DFT-PBE gives trigonal HgAs₂O₆ (P3̄1m) a cell volume per atom of 12.0 Å^3/atom. Measurements on it find a volume of 11.28 Å³/atom (293 K, diffraction).
r2SCAN+U predicts that rhombohedral Mn₃Cr₂F₁₂ (R3̄) has a cell volume per atom of 12.6 Å^3/atom.
DFT (r2SCAN) gives Sc2Pd6B (P4/mmm) a cell volume per atom of 15.1 Å^3/atom.
HSE06+D3 gives triclinic CdAsO₂Cl (P1) a cell volume per atom of 17.6 Å^3/atom.
DFT-PBE gives Cu2Sb (P4/nmm) a cell volume per atom of 16.6 Å^3/atom. As measured, Cu2Sb (P4/nmm) has a volume of 16.28 Å³/atom (diffraction).
DFT (r2SCAN) predicts that tetragonal barium thioaluminate (P4/nbm) has a cell volume per atom of 25.8 Å^3/atom.
r2SCAN+rVV10 predicts that monoclinic NaSrN (C2/m) has a cell volume per atom of 28.6 Å^3/atom.
r2SCAN+rVV10 gives orthorhombic Pb₅O₄S (Pmmn) a cell volume per atom of 21.5 Å^3/atom.